Calculated properties

compound  symmetry  system  functional  remark  result  experiment
In4PAs2Sb  Cm  -  PET-OMAD-S (machine-learned potential)  -  elastic Debye temperature θD 224.8 K  -
rocksalt InN  Fm-3m  -  CHGNet 0.3.0 (machine-learned potential)  -  cell volume per atom 13.2 Å³ per atom  InN (P63mc): volume 15.39 Å³/atom (diffraction)
Nb2Ta3C5  R-3m  +2% strain along the [11-20] axis, no transverse cell relaxation  PET-OMat-S (machine-learned potential)  -  strain energy 6.937 meV/atom; uniaxial stress (tension positive) 9.583 GPa  -
HfZr3O8  I-42m  at 6 GPa  r2SCAN  doubtful  harmonic mean of the directional hole effective masses 1.239 m₀  -
Cs3BrI2  C2/m  at 6 GPa  PBEsol  -  calculated Eg^dir 3.523 eV  -
ZrHfO4  Pmmn  -  PBEsol  -  cell volume per atom 11.0 Å³ per atom  -
antifluorite Mg2Ge  Fm-3m  at 1 gigapascals  GLLB-SC  -  electron effective mass m* 0.24 m₀  Mg2Ge (CaF2 type, Fm-3m) at ambient pressure: electron mass 0.18 m_e (lowest conduction subband at X)
In4YN5  I4/m  -1.5% equibiaxial strain in (001)  PBEsol  -  calculated bandgap 0.73 eV  -
PbO  -  sheet  PBEsol  -  lowest optical phonon frequency at Γ (imaginary shown as negative) 55.53 1/cm  -
TiNbN2  P3m1  -  LDA  -  mean density of states in a window of roughly ±0.2 eV centred on EF 0.702 states/eV per atom; average band velocity magnitude at EF 2.849 10⁵ m/s  -
MoHfN2  P-6m2  -0.8% equibiaxial strain in (10-10)  PBEsol  -  mean density of states in a window of roughly ±0.2 eV centred on EF 0.289 states/eV per atom; average band velocity magnitude at EF 2.389 10⁵ m/s; strain energy 2.954 meV/atom; mean biaxial stress (tension positive) -5.489 GPa  -
GaS  F-43m  -  LDA  -  formation energy -0.26 eV atom⁻¹  GaS (P63/mmc): formation enthalpy -50 kcal/mol, or -1.08 eV/atom (298 K)
SnHfS4  Cmmm  +1% equibiaxial strain in (001)  PET-OMat-S (machine-learned potential)  -  cell volume per atom 23.6 Å³ per atom  -
ScSrLi3Te4  P-43m  -  PBE0  -  calculated Eg^dir 3.663 eV  -
MoWSe4  P-6m2  -  PBE+D3(BJ)  -  lowest optical phonon frequency at Γ (imaginary shown as negative) 28.49 1/cm; average ε∞ 13.73; long-wavelength index of refraction (isotropic average) 3.705  -
K2Sb2TiS6  P-3  -  MACE-MPA-0 (machine-learned potential)  -  bulk modulus 31 GPa  -
ZrNb2CN2  P3m1  -  PET-OMAD-S (machine-learned potential)  -  lowest optical phonon frequency at Γ (imaginary shown as negative) 113.8 1/cm  -
Si2GeSn  Pmma  -0.8% uniaxial strain parallel to [100]  PBE  -  mean density of states in a window of roughly ±0.2 eV centred on EF 0.121 states/eV per atom; strain energy 0.386 meV/atom; uniaxial stress (tension positive) -0.545 GPa  -
SnTi2Pb3O9  P4/mmm  -  r2SCAN  -  electron effective mass m* 0.75 m₀  -
AgLiGeO3  Pmm2  +1% strain along the [001] axis, no transverse cell relaxation  HSE06@PBE  -  calculated Eg^dir 2.513 eV  -
InGa3N4  P3m1  -3% uniaxial strain along [0001]  GW (G0W0@PBE)  -  calculated Eg^dir 1.751 eV  In0.25Ga0.75N (alloy, wurtzite, P63mc): band gap 2.71 eV (film, spectroscopic ellipsometry)
Rb2CdHfTe4  P-6m2  -  PET-OMat-S (machine-learned potential)  -  cell volume per atom 42.7 Å³ per atom  -
TiSSe  P-6m2  P-6m2 configuration, 50% heteroatomic pairs  rev-vdW-DF2  -  energy relative to the P-6m2 ordering with 0% unlike pairs -9.146 meV/atom  -
MnNbB  P-62m  -  PET-OMat-S (machine-learned potential)  -  bulk modulus 257 GPa  -
HfTiMg2O6  R3  -  RPBE  doubtful: it includes the strain energy of another functional's geometry  formation energy -2.83 eV atom⁻¹  -
Zr2Hf2CN3  R3m  +1% uniaxial strain parallel to [0001]  PET-OMat-S (machine-learned potential)  -  cell volume per atom 12.2 Å³ per atom  -
BiTiBaNaO6  F-43m  at 12 gigapascals  r2SCAN+D3(BJ)-ATM  -  cell volume per atom 12.3 Å³ per atom  -
In6SbAs2P3  P31m  +1% biaxial strain in the (0001) plane  PBE  without LO-TO splitting  highest phonon wavenumber at q = 0 (without LO–TO splitting) 286 1/cm  -
Cu2CsBr3  Cmcm  -  PBEsol  without LO-TO splitting  highest phonon wavenumber at q = 0 (without LO–TO splitting) 219 1/cm  -
AgSrSBr  P4/nmm  -  BLYP  doubtful  harmonic mean of the directional hole effective masses 1.193 m₀  -
ω-WB2  -  (10-10) plane strained biaxially by -2.4%, remaining dimensions unchanged  rev-vdW-DF2  -  calculated bandgap 0.00 eV  unstrained WB2 (P63/mmc): band gap 0 eV (metallic, no gap)
Sn2CuAu  P-3m1  -  LDA  without LO-TO splitting  highest phonon wavenumber at q = 0 (without LO–TO splitting) 218 1/cm  -